InGaPAs (P3m1) by GFN1-xTB (tight binding) → volume 24.4 Å³/atom
Y3InGa3AlN8 (No. 6), [001] axis strained uniaxially by +3% by PET-OMAD-S+D3(BJ) (machine-learned potential) → volume 13.8 Å³/atom
MoSSe (P3m1), +3% biaxial strain in the (0001) plane by PET-OMAD-S+D3(BJ) (machine-learned potential) → volume 18.2 Å³/atom
dititanium carbide (Ti2C) (No. 227), biaxial ε_∥ = -1.5%, (001) plane by GFN1-xTB (tight binding) → volume 12.5 Å³/atom
AlGaPAs (No. 25) by MACE-MPA-0 (machine-learned potential) → volume 22.1 Å³/atom
Si2GeO6 (C222), at 10 GPa by PET-OMAD-S (machine-learned potential) → volume 13.5 Å³/atom
Cu2In2SSe3 (No. 5), biaxial ε_∥ = +1.5%, (100) plane by LDA → volume 22.8 Å³/atom
ZrMoN2 (No. 156) by PBEsol → volume 10.9 Å³/atom
1T-titanium ditelluride (No. 164), biaxial ε_∥ = -0.8%, (0001) plane by r2SCAN+D3(BJ) → volume 26.7 Å³/atom; vs experimental value: unstrained TiTe2 (P-3m1): volume = 26.76 Å³/atom (diffraction)
WMo2GeSi5 (No. 8), [010] axis strained uniaxially by -1.2% by PBEsol → volume 13.5 Å³/atom
lithium hexachloroniobate (LiNbCl6) (No. 148), [0001] axis strained uniaxially by -2.4% by PET-OMat-S (machine-learned potential) → volume 25.7 Å³/atom
CdI2-type rhodium ditelluride, biaxial ε_∥ = +1.2%, (0001) plane by PBE → volume 26.5 Å³/atom; vs experimental value: unstrained RhTe2 (Pa-3): volume = 22.27 Å³/atom (diffraction)
magnesium germanium nitride (MgGeN2) (No. 160) by r2SCAN → volume 11.9 Å³/atom
CsRbPdHgI6 (I-4m2) by MACE-MPA-0 (machine-learned potential) → volume 45.6 Å³/atom
ScGaAl2N4 (No. 8), [010] axis strained uniaxially by -1.5% by PET-MAD-S 1.6 (machine-learned potential) → volume 11.5 Å³/atom
copper tantalum telluride (Cu3TaTe4) (No. 215) by PET-OMat-S (machine-learned potential) → volume 27.1 Å³/atom
Li10Ca3Fe2 (P63/mmc) by PBE → volume 21.9 Å³/atom
CdZnSSe (No. 156) by MACE-MPA-0 (machine-learned potential) → volume 25.0 Å³/atom
indium(III) phosphide (InP), [001] axis strained uniaxially by +0.8% by PET-OMat-S+D3(BJ) (machine-learned potential) → volume 25.6 Å³/atom; vs experimental value: unstrained InP (F-43m): volume = 25.27 Å³/atom (diffraction)
Na6ZnGa2 (R-3m) by PET-MAD-S 1.6 (machine-learned potential) → volume 26.2 Å³/atom
AuAgSc2 (No. 225) by optB88-vdW → volume 19.7 Å³/atom
LiCa2V3O9 (C2) by PBE+U → volume 11.0 Å³/atom
Ca2LuVO6 (No. 14) by PBE+U → volume 12.3 Å³/atom
Rh3Te8 (No. 148), [1-100] axis strained uniaxially by -2.25% by PBEsol → volume 23.6 Å³/atom